Calculated properties

Task: estimate the DFT-PBEsol result for In2B4N3P3 in C222.
Answer: formation energy -0.11 eV atom⁻¹

Q: What does PET-OMat-S (machine-learned potential) give for Cs2AuSb in Cmcm?
A: The VRH shear modulus G is 6.04 GPa, the Young's modulus E in the Hill approximation is 15.75 GPa, the Voigt-Reuss-Hill Poisson ratio ν_VRH is 0.305, the polycrystalline longitudinal sound velocity is 1.970 km/s, the transverse sound velocity v_t of the polycrystalline aggregate is 1.044 km/s and the Debye characteristic temperature from elastic data is 98.53 K.

Q: What does DFT-PBEsol give for CdZn3S2Se2 in Amm2 (remark: doubtful)?
A: The ε_s is 10.1.

Q: What does PET-OMat-S (machine-learned potential) give for LaAgCdP2 in P3m1?
A: The C44 is 24.94 GPa, the Voigt-Reuss-Hill Poisson ratio ν_VRH is 0.290, the polycrystalline longitudinal sound velocity is 4.369 km/s, the transverse sound velocity v_t of the polycrystalline aggregate is 2.375 km/s and the Debye characteristic temperature from elastic data is 278.6 K.

Q: What does OFR2 give for MoNi5 in P-62m?
A: The mean density of states in a window of roughly ±0.2 eV centred on E_F is 1.156 states/eV per atom.

Task: estimate the DFT-PBEsol result for BaSrAgBi in F-43m (+4.5% biaxial strain in the (111) plane).
Answer: min. optical phonon freq. at Γ (imag. as negative) 35.47 cm-1

Task: estimate the DFT-PBEsol result for BaCdAu2Zn in F222.
Answer: cell length a 6.221 Å, b 6.229 Å, c 12.15 Å, ρ 10.01 g/cc, average nearest-neighbor distance ⟨d_NN⟩ 2.876 Å and average distance between Zn and its 8 nearest neighbours 2.927 Å

Q: What does DFT-PBEsol give for ordered CdS0.2Se0.2Te0.6 in R3m (-1.6% uniaxial strain along [0001])?
A: The cell volume per atom is 30.7 Å³/atom.

Q: What does DFT-HSE06 give for ZnS in P6222?
A: The computed energy band gap is 2.51 eV.
As measured, ZnS (phase not stated) has a band gap of 3.6 eV (300 K).

Q: What does WC give for TaRuCu2 in I4/mmm?
A: The mean density of states in a window of roughly ±0.2 eV centred on E_F is 0.396 states/eV per atom and the average v_F is 4.421 10⁵ m/s.

Q: What does PET-OMat-S (machine-learned potential) give for Hf3ScPd2Au6 in I4mm?
A: The compression modulus is 148 GPa.

Q: What does DFT-HSE06 give for Zr3Ti6CN2 in C2/m?
A: The cell volume per atom is 15.2 Å³/atom.

Q: What does DFT-r2SCAN give for KPtO6I in P312?
A: The cell length a is 5.184 Å, the c is 6.018 Å, the ρ is 5.419 g/cc, the average nearest-neighbor distance ⟨d_NN⟩ is 2.013 Å, the shortest I–neighbor distance in the first coordination shell is 1.912 Å and the maximum first-shell I–neighbour separation r_max is 1.912 Å.

Q: What does DFT-HSE06 give for TaSb2 in P-1?
A: The computed energy band gap is 0.00 eV.
Measurements on TaSb2 (C2/m) find a band gap of 0 eV (a metal, no gap).

Task: estimate the DFT-PBEsol result for BaCa4Cd in P4/mmm.
Answer: mean density of states in a window of roughly ±0.2 eV centred on E_F 1.150 states/eV per atom, VRH shear modulus G 10.32 GPa, Young's modulus E in the Hill approximation 26.14 GPa, C11 33.65 GPa, C12 8.81 GPa and C13 14.86 GPa

Task: estimate the MACE-MPA-0 (machine-learned potential) result for TiAgCo4 in F-43m.
Answer: VRH shear modulus G 70.77 GPa, Young's modulus E in the Hill approximation 187.3 GPa, C11 253.3 GPa, C12 138.0 GPa, C44 81.19 GPa and Voigt-Reuss-Hill Poisson ratio ν_VRH 0.323

Task: estimate the r2SCAN+SOC result for ordered W0.5Mo0.5PtAl2 in Pmmm.
Answer: formation energy -0.39 eV atom⁻¹

Task: estimate the DFT-HSE06 result for ordered In0.5Ga0.5P0.5As0.5 in R3m (-3% biaxial strain in the (0001) plane).
Answer: cell volume per atom 23.2 Å³/atom

Q: What does DFT-PBEsol give for GeSi5C2 in Pmm2 (+2.4% uniaxial strain along [100])?
A: The mean density of states in a window of roughly ±0.2 eV centred on E_F is 0.120 states/eV per atom, the strain-induced change in total energy is 2.235 meV/atom and the uniaxial stress σ (positive in tension) is 2.683 GPa.

Q: What does PET-MAD-S 1.6 (machine-learned potential) give for Pb3S2Se in P-3m1?
A: The C44 is 40.32 GPa, the Voigt-Reuss-Hill Poisson ratio ν_VRH is 0.293, the polycrystalline longitudinal sound velocity is 3.380 km/s, the transverse sound velocity v_t of the polycrystalline aggregate is 1.829 km/s and the Debye characteristic temperature from elastic data is 200.9 K.

Q: What does SevenNet-l3i5 (machine-learned potential) give for Ba2GaSn in Amm2?
A: The formation energy is -0.59 eV atom⁻¹.

Task: estimate the DFT-r2SCAN result for wurtzite BP in P63mc (-1.6% uniaxial strain along [0001]).
Answer: cell length a 3.190 Å, c 5.205 Å, ρ 3.025 g/cc, average nearest-neighbor distance ⟨d_NN⟩ 1.953 Å, shortest B–neighbor distance in the first coordination shell 1.953 Å and maximum first-shell B–neighbour separation r_max 1.954 Å
When unstrained BP (cubic, F-43m) is measured, the density is 2.97 g/cm³.

Q: What does DFT-HSE06 give for Gd2MnNi2 in Immm (remark: doubtful: it relaxed to a cell whose proportions differ from the given one's by over 8%)?
A: The magnetization M is 2.07 Bohr magnetons per atom.

Task: estimate the DFT-PBEsol result for ordered LaRuSi0.5Ge0.5 in Imma.
Answer: mean density of states in a window of roughly ±0.4 eV centred on E_F 0.700 states/eV per atom, VRH shear modulus G 40.11 GPa, Young's modulus E in the Hill approximation 102.9 GPa, maximum phonon frequency at Γ (simulation cell) 355.2 cm-1, mixing enthalpy with respect to P4/nmm LaRuGe and P4/nmm LaRuSi -0.264 meV/atom and Voigt-Reuss-Hill Poisson ratio ν_VRH 0.282